First-principles data

YAg2 (space group I4/mmm); GGA-PBE; enthalpy of formation -0.34 eV per atom; vs observed: formation enthalpy -79.8 kJ/mol (high-temperature direct synthesis calorimetry)
Sr2ZrTiO6 (space group Amm2); GGA-PBEsol; unit-cell edge length a 7.941 angstrom; cell length b 5.729 angstrom; lattice constant c 5.792 angstrom; density 5.171 g/cc; average nearest-neighbour interatomic distance 2.063 angstrom; minimum first-shell distance around Zr 2.006 angstrom
yellow-phase cesium lead iodide; WC; enthalpy of formation -1.20 eV per atom; vs observed: formation enthalpy -538.9 kJ/mol, or -1.117 eV/atom (solution calorimetry in DMSO)
K₂SiBrI₅ (space group I4mm, No. 107); r²SCAN; calculated lowest direct band-gap energy E_dir 0.496 eV
B₃AlN₂P₂ (space group P3m1, No. 156); GGA-PBEsol; compression modulus 199 GPa
chalcopyrite ZnGeAs2 (space group I-42d), +1% uniaxial strain along [001]; LDA; atomic volume 22.2 A^3/atom; vs observed: unstrained ZnGeAs2 (I-42d): volume 22.40 Å³/atom (diffraction)
antifluorite Na2Se (space group Fm-3m), +2% uniaxial strain along [001]; MS2; E_strained − E_unstrained 1.239 meV per atom; σ (uniaxial, tension positive) 0.819 GPa
TiRu (space group P-6m2); GGA-PBEsol; atomic volume 14.5 A^3/atom; vs observed: TiRu (Pm-3m): volume 14.47 Å³/atom (diffraction)